Simulation summary

HfN<sub>8</sub>Nb<sub>6</sub>Zr (Fmmm, orthorhombic)
functional: DFT (r2SCAN)
volume: 11 Å³/atom

AgCu<sub>3</sub> (I4/mmm, tetragonal)
functional: HISS
volume: 13 Å³/atom

Hg<sub>3</sub>Mg<sub>3</sub>S<sub>2</sub>Te<sub>4</sub> (P3m1, trigonal)
functional: DFT (r2SCAN)
volume: 31 Å³/atom

HfMo<sub>2</sub>O<sub>10</sub>Ti (P-1, triclinic), uniaxial [001] strain of +2.4%
functional: DFT (PBEsol)
volume: 16 Å³/atom

cotunnite-type calcium hydride
functional: DFT (r2SCAN)
volume: 12 Å³/atom
measured: volume 12.23 Å³/atom (293 K, diffraction)

MnTiV<sub>2</sub> (Fm-3m, cubic)
functional: DFT (r2SCAN)
remark: doubtful: a missing or small moment may come from starting with too little spin, or none
volume: 13 Å³/atom

C<sub>6</sub>H<sub>6</sub>N<sub>2</sub>O<sub>2</sub> (Pna2<sub>1</sub>, orthorhombic), at 4 GPa
functional: rVV10
volume: 8 Å³/atom
measured: C6H6N2O2 (Pna21) at ambient pressure: volume 9.22 Å³/atom (100 K, diffraction)

AuBiO2 (P21/m)
functional: MACE-MPA-0+D3(BJ) (machine-learned potential)
volume: 17 Å³/atom

Pt<sub>3</sub>Sb<sub>4</sub>Sr<sub>2</sub>Zr (P-4m2, tetragonal), -1.2% (001) biaxial strain
functional: TM
volume: 24 Å³/atom

N<sub>4</sub>VW<sub>3</sub> (Fmm2, orthorhombic)
functional: DFT (r2SCAN)
volume: 10 Å³/atom

AlNbRh<sub>2</sub> (Fm-3m, cubic)
functional: BLYP
volume: 16 Å³/atom

Al<sub>2</sub>CdFeRh<sub>4</sub> (P4/mmm, tetragonal)
functional: N12
volume: 14 Å³/atom